hafnium monosilicide in P6₃/mmc | LDA | volume 22.7 Å³/atom; vs measured: HfSi (Pnma): volume = 16.97 Å³/atom (diffraction)
ZnAg₂SiSe₂S₂ in C2 | GGA-PBEsol | volume 21.7 Å³/atom
CuAl3As2Te2 in P-4m2 | GGA-PBEsol | volume 24.8 Å³/atom
Ag2HgGeTe4 in I-4, -1.5% biaxial strain in the (001) plane | r²SCAN | volume 32.0 Å³/atom